rock-salt MnO (Fm-3m) | r2SCAN+D4 (remark: with HSE06's ε∞) | highest phonon at Γ with LO-TO splitting 552 cm⁻¹ | LO phonon at Γ 552 cm⁻¹ [experimental value: zone-centre LO phonon 552 cm⁻¹ (infrared reflectivity oscillator fit)]
fangite (Tl3AsS4) | r2SCANh | lattice constant a 9.050 Å | lattice constant b 10.982 Å | lattice constant c 9.209 Å [experimental value: a = 8.894, b = 10.855, c = 9.079 Å (diffraction, on the paper's own axes)]
hexagonal Pd2Si | BEEF-vdW | longitudinal speed of sound 5.02 km/s | transverse speed of sound 2.29 km/s | Debye temperature 305 K [experimental value: Debye temperature 337 K (calorimetric, low-temperature specific heat)]
Li4GeS4 (Pnma) | PBE0 | calculated band gap 4.4 eV [experimental value: band gap 4.13 eV (orthorhombic)]
PdH (Fm-3m) | vdW-DF2 | volume 10 Å³ per atom [experimental value: volume 8.52 Å³/atom (diffraction)]
Nb2SnC MAX phase (P6_3/mmc) | vdW-DF-cx | lattice constant a 3.241 Å | lattice constant c 13.752 Å [experimental value: a = 3.238 Å (powder, X-ray diffraction)]
bunsenite (NiO) | PBE+D3 (remark: D3 may have made this false) | calculated least direct gap 1.13 eV [experimental value: NiO (R-3m): band gap 3.86 eV (powder, diffuse reflectance)]
orthorhombic PdSe2 (Pbca) | RPBE (remark: it relaxed far from the starting structure) | highest phonon at Γ with LO-TO splitting 250 cm⁻¹